Relaxed structures from a DFT study of a vacancy on O's site in ZrO2 (P21/c); fourfold O site, neutral

They can include metastable forms, forms that only their symmetry keeps from distorting, and reference structures, such as a clean host or a free molecule. Many lattices were held, and may come from another functional.

A supercell with the defect (47 O and 24 Zr atoms), relaxed in r2SCAN:
71
Lattice="6.0116 -5.229 -5.2649 6.0116 5.229 -5.2649 9.4467 0 5.2437" pbc="T T T"
Zr 12.942 0.222 -8.996
O 11.392 1.411 -7.994
O 11.833 -1.342 -7.777
O 8.532 0.877 -7.066
O 13.685 0.853 -7.07
Zr 10.257 -0.221 -6.784
Zr 15.418 -0.22 -6.798
Zr 7.346 -2.841 -6.354
Zr 7.347 2.406 -6.366
O 14.244 -1.753 -6.091
O 9.076 -1.728 -6.071
O 9.081 3.49 -6.082
O 10.919 1.267 -5.377
O 16.067 1.267 -5.386
O 16.568 -1.269 -5.154
O 6.246 -1.273 -5.073
O 11.411 -1.265 -5.148
O 6.259 3.96 -5.141
O 8.111 -3.494 -4.444
O 8.101 1.766 -4.433
O 13.237 1.764 -4.429
Zr 9.841 -2.395 -4.156
Zr 14.989 -2.392 -4.161
Zr 9.844 2.837 -4.172
Zr 14.984 2.836 -4.169
Zr 6.931 0.234 -3.74
Zr 12.072 0.221 -3.737
Zr 17.217 0.223 -3.743
O 13.814 -0.855 -3.464
O 18.965 -0.858 -3.466
O 8.659 4.36 -3.458
O 8.637 -0.883 -3.439
O 15.646 1.352 -2.756
O 10.497 -3.882 -2.747
O 5.354 1.331 -2.742
O 10.49 1.347 -2.749
O 10.979 -1.343 -2.523
O 16.128 -1.34 -2.503
O 10.991 3.883 -2.54
O 12.82 -4.359 -1.818
O 2.513 0.896 -1.824
O 7.664 0.86 -1.801
O 12.82 0.87 -1.815
Zr 4.262 -0.224 -1.519
Zr 9.405 -0.22 -1.525
Zr 14.549 -0.217 -1.526
Zr 6.482 -2.84 -1.1
Zr 11.639 -2.833 -1.109
Zr 6.492 2.396 -1.101
Zr 11.641 2.399 -1.113
O 8.222 -1.751 -0.834
O 13.371 -1.74 -0.843
O 13.379 3.486 -0.832
O 15.222 -3.967 -0.126
O 4.92 1.283 -0.105
O 10.071 1.271 -0.117
O 15.225 1.273 -0.132
O 5.417 -1.259 0.063
O 10.549 -1.266 0.107
O 12.369 -3.477 0.817
O 12.402 1.748 0.804
O 7.243 1.755 0.825
Zr 14.116 -2.395 1.104
Zr 14.131 2.835 1.09
Zr 6.064 0.225 1.522
Zr 11.222 0.227 1.522
O 7.798 -0.86 1.798
O 12.969 -0.86 1.803
O 9.63 1.35 2.508
O 10.124 -1.339 2.736
Zr 8.547 -0.215 3.727

A supercell with the defect (95 O and 48 Zr atoms), relaxed in r2SCAN:
143
Lattice="-4.2939 10.4579 -5.2507 -4.2939 -10.4579 -5.2507 -6.8705 0 10.5227" pbc="T T T"
Zr -7.675 0.22 -8.972
O -8.777 -1.331 -7.756
O -6.935 -4.36 -7.056
O -6.931 0.85 -7.045
Zr -10.359 -0.22 -6.764
Zr -8.113 -2.828 -6.348
Zr -8.123 2.387 -6.341
O -6.37 -1.755 -6.072
O -6.38 3.472 -6.081
O -4.532 -9.2 -5.359
O -4.529 -3.959 -5.37
O -9.694 1.262 -5.354
O -4.535 1.268 -5.363
O -4.537 6.496 -5.363
O -9.204 -1.271 -5.129
O -7.358 -3.484 -4.43
O -7.377 1.761 -4.402
O -7.362 6.989 -4.414
Zr -5.641 -7.628 -4.133
Zr -10.78 -2.399 -4.137
Zr -5.623 -2.403 -4.147
Zr -5.632 2.831 -4.148
Zr -5.624 8.068 -4.146
Zr -8.533 -5.007 -3.714
Zr -3.378 -4.998 -3.735
Zr -8.543 0.213 -3.715
Zr -3.389 0.217 -3.725
Zr -3.391 5.449 -3.728
Zr -8.539 5.45 -3.725
O -6.8 4.374 -3.452
O -6.784 -6.09 -3.438
O -11.958 -0.863 -3.437
O -6.803 -0.868 -3.446
O -4.931 -9.046 -2.72
O -10.129 -3.886 -2.732
O -4.96 -3.911 -2.736
O -10.119 1.346 -2.729
O -4.966 1.343 -2.736
O -4.962 6.584 -2.734
O -4.482 -1.36 -2.51
O -9.635 -1.349 -2.502
O -9.627 3.881 -2.521
O -4.485 3.884 -2.511
O -7.802 -4.352 -1.812
O -2.647 -4.377 -1.792
O -12.947 0.868 -1.784
O -7.799 0.854 -1.788
O -2.646 0.859 -1.793
O -7.795 6.093 -1.796
Zr -6.049 -5.458 -1.513
Zr -11.209 -0.219 -1.51
Zr -6.056 -0.223 -1.517
Zr -6.055 5.013 -1.518
Zr -8.971 -2.839 -1.093
Zr -3.818 -2.839 -1.094
Zr -8.97 2.394 -1.096
Zr -3.823 2.397 -1.098
Zr -8.975 7.623 -1.093
O -7.243 -6.978 -0.809
O -12.387 -1.752 -0.811
O -7.234 -1.753 -0.813
O -2.078 -1.756 -0.824
O -7.233 3.479 -0.821
O -2.088 3.484 -0.833
O -7.232 8.708 -0.82
O -10.547 -3.963 -0.1
O -5.387 -3.954 -0.098
O -10.547 1.27 -0.101
O -5.405 1.267 -0.11
O -10.548 6.497 -0.1
O -5.391 6.498 -0.106
O -10.067 -6.5 0.138
O -4.897 -6.494 0.071
O -10.065 -1.266 0.127
O -4.909 -1.267 0.119
O -10.062 3.961 0.119
O -4.911 3.962 0.121
O -8.222 -8.708 0.84
O -13.375 -3.48 0.84
O -8.222 -3.486 0.835
O -13.366 1.742 0.844
O -8.225 1.754 0.834
O -3.098 1.759 0.835
O -8.225 6.98 0.832
Zr -6.486 -7.627 1.102
Zr -11.636 -2.398 1.116
Zr -6.485 -2.399 1.11
Zr -11.634 2.833 1.118
Zr -6.485 2.834 1.11
Zr -9.403 -5.011 1.543
Zr -9.399 0.219 1.536
Zr -4.255 0.22 1.529
Zr -9.402 5.448 1.537
O -7.667 -6.101 1.819
O -12.814 -0.867 1.819
O -7.662 -0.863 1.813
O -2.499 -0.843 1.801
O -12.831 4.35 1.833
O -7.666 4.364 1.813
O -10.974 -3.882 2.528
O -5.824 -3.885 2.524
O -10.974 1.346 2.529
O -5.827 1.347 2.524
O -10.981 6.574 2.528
O -5.339 -1.348 2.748
O -10.5 -6.573 2.783
O -10.489 -1.346 2.755
O -10.493 3.883 2.752
O -5.341 3.883 2.753
O -10.491 9.112 2.757
O -8.65 -4.364 3.468
O -8.653 0.863 3.466
O -3.502 0.865 3.461
O -8.656 6.091 3.463
Zr -6.914 -5.45 3.736
Zr -12.066 -0.219 3.749
Zr -6.914 -0.217 3.74
Zr -6.917 5.01 3.741
Zr -12.079 -5.448 3.757
Zr -12.068 5.005 3.751
Zr -9.833 -8.068 4.179
Zr -9.828 -2.828 4.162
Zr -9.83 2.395 4.167
Zr -4.683 2.396 4.163
Zr -9.832 7.624 4.168
O -8.088 -1.75 4.44
O -8.094 3.477 4.445
O -8.1 -6.972 4.452
O -6.254 1.268 5.155
O -10.92 -1.269 5.386
O -5.765 -1.267 5.377
O -10.925 3.96 5.382
O -10.918 9.186 5.388
O -10.932 -6.506 5.453
O -9.083 -3.46 6.098
O -9.085 1.753 6.097
Zr -7.338 -2.391 6.37
Zr -7.348 2.834 6.377
Zr -5.108 0.22 6.792
O -8.518 -0.857 7.07
O -8.52 4.371 7.07
O -6.683 1.348 7.785
Zr -7.774 -0.219 9.002

A supercell with the defect (47 O and 24 Zr atoms), relaxed in HSE06:
71
Lattice="6.0068 -5.2037 -5.2576 6.0068 5.2037 -5.2576 9.4308 0 5.2269" pbc="T T T"
Zr 12.93 0.218 -8.991
O 11.388 1.398 -7.998
O 11.809 -1.336 -7.772
O 8.537 0.893 -7.089
O 13.684 0.874 -7.097
Zr 10.24 -0.223 -6.787
Zr 15.395 -0.222 -6.804
Zr 7.34 -2.831 -6.352
Zr 7.34 2.39 -6.363
O 14.208 -1.72 -6.071
O 9.053 3.494 -6.059
O 9.049 -1.699 -6.048
O 10.913 1.26 -5.385
O 16.055 1.26 -5.398
O 16.536 -1.269 -5.157
O 6.229 -1.272 -5.074
O 11.386 -1.265 -5.148
O 6.242 3.934 -5.137
O 8.116 -3.506 -4.473
O 8.107 1.725 -4.464
O 13.235 1.725 -4.462
Zr 9.823 -2.387 -4.164
Zr 14.965 -2.384 -4.173
Zr 9.827 2.82 -4.179
Zr 14.96 2.819 -4.181
Zr 17.196 0.219 -3.752
Zr 6.923 0.23 -3.742
Zr 12.057 0.217 -3.742
O 18.922 -0.883 -3.455
O 8.606 -0.91 -3.421
O 13.777 -0.881 -3.449
O 8.63 4.309 -3.44
O 10.491 -3.87 -2.76
O 5.355 1.317 -2.752
O 10.484 1.334 -2.763
O 15.633 1.339 -2.773
O 10.952 -1.338 -2.528
O 16.096 -1.335 -2.513
O 10.964 3.864 -2.544
O 12.817 -4.316 -1.853
O 2.524 0.912 -1.853
O 12.816 0.889 -1.851
O 7.671 0.882 -1.836
Zr 4.251 -0.227 -1.527
Zr 9.386 -0.223 -1.539
Zr 14.524 -0.219 -1.543
Zr 6.472 -2.828 -1.108
Zr 11.623 -2.822 -1.119
Zr 6.483 2.381 -1.108
Zr 11.626 2.383 -1.123
O 8.19 -1.718 -0.82
O 13.334 -1.709 -0.832
O 13.342 3.491 -0.822
O 15.21 1.266 -0.154
O 15.209 -3.949 -0.148
O 4.92 1.274 -0.119
O 10.064 1.264 -0.135
O 5.396 -1.26 0.059
O 10.522 -1.266 0.097
O 12.366 -3.49 0.776
O 7.246 1.716 0.786
O 12.397 1.71 0.763
Zr 14.091 -2.385 1.083
Zr 14.105 2.818 1.069
Zr 6.055 0.221 1.511
Zr 11.205 0.223 1.506
O 7.766 -0.886 1.807
O 12.934 -0.882 1.806
O 9.621 1.336 2.484
O 10.097 -1.334 2.72
Zr 8.527 -0.217 3.703

A supercell with the defect (47 O and 24 Zr atoms), relaxed in PBEsol:
71
Lattice="5.9911 -5.2155 -5.237 5.9911 5.2155 -5.237 9.3928 0 5.191" pbc="T T T"
Zr 12.885 0.223 -8.959
O 11.34 1.408 -7.955
O 11.792 -1.345 -7.758
O 13.616 0.826 -7.031
O 8.489 0.851 -7.018
Zr 10.222 -0.228 -6.764
Zr 15.357 -0.23 -6.785
Zr 7.311 -2.842 -6.326
Zr 7.313 2.39 -6.339
O 14.192 -1.773 -6.097
O 9.049 -1.747 -6.07
O 9.056 3.457 -6.082
O 10.866 1.258 -5.355
O 15.987 1.257 -5.373
O 16.5 -1.267 -5.161
O 6.227 -1.272 -5.062
O 11.369 -1.263 -5.147
O 6.242 3.95 -5.132
O 8.065 -3.467 -4.415
O 8.054 1.781 -4.403
O 13.167 1.777 -4.406
Zr 9.802 -2.386 -4.153
Zr 14.925 -2.384 -4.165
Zr 9.807 2.832 -4.169
Zr 14.922 2.83 -4.172
Zr 6.895 0.235 -3.73
Zr 12.012 0.222 -3.735
Zr 17.131 0.224 -3.75
O 8.607 -0.865 -3.454
O 13.76 -0.836 -3.487
O 18.886 -0.838 -3.499
O 8.629 4.364 -3.474
O 15.564 1.346 -2.76
O 10.439 -3.874 -2.745
O 5.322 1.328 -2.731
O 10.432 1.342 -2.746
O 10.947 3.867 -2.557
O 10.933 -1.345 -2.539
O 16.058 -1.343 -2.529
O 12.748 -4.371 -1.816
O 7.614 0.832 -1.789
O 12.748 0.845 -1.811
O 2.492 0.869 -1.804
Zr 4.245 -0.23 -1.526
Zr 9.365 -0.228 -1.539
Zr 14.483 -0.227 -1.547
Zr 6.448 -2.842 -1.105
Zr 11.575 -2.835 -1.127
Zr 6.453 2.381 -1.11
Zr 11.578 2.383 -1.13
O 8.19 -1.77 -0.867
O 13.314 -1.76 -0.886
O 13.322 3.454 -0.874
O 15.141 1.265 -0.155
O 15.137 -3.962 -0.149
O 4.885 1.273 -0.112
O 10.012 1.262 -0.131
O 5.397 -1.256 0.035
O 10.503 -1.264 0.072
O 12.292 -3.45 0.803
O 7.193 1.767 0.817
O 12.328 1.761 0.789
Zr 14.065 2.83 1.049
Zr 14.046 -2.39 1.063
Zr 6.024 0.226 1.494
Zr 11.159 0.229 1.487
O 7.764 -0.842 1.747
O 12.912 -0.841 1.74
O 9.569 1.345 2.476
O 10.076 -1.342 2.682
Zr 8.502 -0.223 3.676
